Computed values

| Crystal | Space group | Case | Functional | Remark | Theoretical smallest direct gap [eV] | measured |
|---|---|---|---|---|---|---|
| SiGe | #156 | - | HSEsol | - | 1.497 | - |
| Sn2SiGeO8 | #71 | -1.5% biaxial strain parallel to (001) | PBE | - | 1.648 | - |
| GeZn6O7 | C2/m | - | HSE06 | - | 2.614 | - |
| ScYTa2O8 | #5 | - | HSE03 | - | 5.319 | - |
| boron arsenide | #194 | -0.5% biaxial strain parallel to (0001) | r2SCAN | doubtful: the gap is so narrow that the bands may be crossed or inverted | 0.198 | unstrained BAs (zinc blende, F-43m): smallest direct gap = 4.12 eV (300 K, spectroscopic ellipsometry) |
| Y2ScInN4 | #160 | under 16 GPa pressure | PBEsol | - | 1.321 | - |
| cubic barium titanate | #221 | - | GW (G0W0@PBE) | - | 3.218 | band gap = 3.41 eV (thermal gap from high-temperature equilibrium conductivity (above 600 C), conductivity minimum vs PO2) |
| α-Bi2SeO5 | - | +1.6% biaxial strain parallel to (001) | PBE0 | doubtful: the step to a band edge, which was taken from another method's bands, may not hold here | 4.851 | - |
| Cd6SSe2Te3 | Cm | -2.25% biaxial strain in the (001) plane, other dimensions held | PBE | - | 0.308 | - |
| cubic perovskite barium zirconate | - | under 3 GPa pressure | HSE06 | - | 4.992 | BaZrO3 (cubic perovskite, Pm-3m) at ambient pressure: smallest direct gap = 4.89 eV (UV-visible transmittance) |
| Sc2GaAlO6 | #146 | - | PBE0 | - | 7.336 | - |
| K4ClBr3 | #65 | in the Tl4ClBr3 lattice | HSE06@PBE | - | 5.076 | - |
| Al2SiO5 | #15 | - | r2SCAN | - | 6.913 | Al2SiO5 (Pnma): band gap = 9.1 eV (single crystal, XPS valence edge plus core-level electron energy loss onset) |
| Mg2ZnSe2S | #36 | - | r2SCAN | - | 3.142 | - |
| SnGeSi6 | R3m | at 1 GPa | HSE06 | - | 0.822 | - |
| Cu2HOI | #62 | under 8 GPa pressure | HSE06 | - | 2.217 | - |